Task: estimate the HSE06 hybrid DFT result for ordered YTe0.75Se1.25 in No. 42.
Answer: volume per atom 25 A^3/atom

Q: What does r2SCAN meta-GGA give for Mg4SrEr in No. 119?
A: The volume per atom is 28 A^3/atom.

Task: estimate the DFT-LDA result for MgZn5O6 in No. 157.
Answer: volume per atom 11 A^3/atom

Task: estimate the r2SCAN+D3(BJ) result for Bi3S3O2 in No. 139.
Answer: volume per atom 21 A^3/atom
When it is measured, the volume is 20.31 Å³/atom (diffraction).

Task: estimate the DFT (PBEsol) result for In3GaAs4 in Pmm2.
Answer: volume per atom 27 A^3/atom

Q: What does DFT (PBEsol) give for GaAlN2 in P3m1?
A: The volume per atom is 11 A^3/atom.

Q: What does HSE06 hybrid DFT give for W3Rh5 in Amm2?
A: The volume per atom is 14 A^3/atom.

Q: What does DFT (PBEsol) give for Cu2ZnSnSe4 in I-42m?
A: The volume per atom is 23 A^3/atom.
Measurements on it find a volume of 22.93 Å³/atom (diffraction).